VMoGe2Si2 in F222 | DFT-r2SCAN | mass density: 6.884 g/cc | ⟨dNN⟩: 2.514 Å | unit-cell edge length a: 4.673 Å | cell parameter along the b axis: 8.439 Å | c: 8.522 Å | average V-site bond length (14 nearest neighbors): 2.826 Å
orthorhombic HgSO4 in #31 | DFT-r2SCAN | cell volume per atom: 12.8 Å3/atom [measured: volume 12.65 Å³/atom (diffraction)]
hexagonal In2AlB3N6 in #174 | HSEsol | computed band-gap energy: 3.13 eV
GaSe, sheet, -0.8% biaxial strain in its plane | PET-MAD-S 1.6 (machine-learned potential) (remark: without LO-TO splitting) | ω_max(Γ): 302 cm^-1